Simulation summary

Task: estimate the PBE result for lautite (CuAsS).
Answer: a-axis lattice constant 11.45 Å, cell length b 3.837 Å, c 5.480 Å, density ρ 4.705 g/cm³, avg. NN distance r_NN 2.302 Å and minimum nearest-neighbour distance 2.301 Å
Experiment gives it a = 11.356, b = 3.754, c = 5.453 Å (diffraction, on the paper's own axes). Experiment gives CuAsS (lautite, Pna21) a density of 4.9 g/cm³.

Task: estimate the LAK result for the (100) surface of stishovite (SiO2) (P42/mnm) (6.3 Å film).
Answer: valence band maximum below the vacuum level 9.2 eV
In the lab, SiO2 (amorphous) shows an ionisation energy of 9.4 eV.

Q: What does LDA give for a neutral vacancy on the O sublattice (4-fold site) in PbGeO4 (Cmmm, #65) (vs. pure elements, 24 atoms/cell)?
A: The ΔE_f is 2.0 eV.

Task: estimate the PBE result for TiBiRu2O6 (R3).
Answer: a-axis lattice constant 5.216 Å, c 15.24 Å, density ρ 7.700 g/cm³, avg. NN distance r_NN 2.026 Å and average distance between Ru and its 6 nearest neighbours 2.110 Å